With r²SCAN+SOC, we obtain for a Ga2Ta4N(100) slab (Pbam) (7.2-Å-thick slab) a work function φ of 4.44 eV. Calculations on CsBrF6 (R-3) with HSE06 hybrid DFT yield a cell volume per atom of 19.2 Å³ per atom. Experiment gives it a volume of 17.48 Å³/atom (diffraction). Calculations on a CaSrBa2(110) slab (P4mm) (6.8-Å-thick slab) with HISS+SOC (remark: doubtful) yield a density of states within about 0.2 eV of the Fermi energy of 1.352 states/eV per atom. With DFT (PBEsol), we obtain for a neutral missing Al atom (VAl) (site 3 of 3) in Al4Ag3MgSr2 (P-4m2) (cell size N_atoms = 30) a density of states within about 0.4 eV of the Fermi energy of 0.522 states/eV per atom.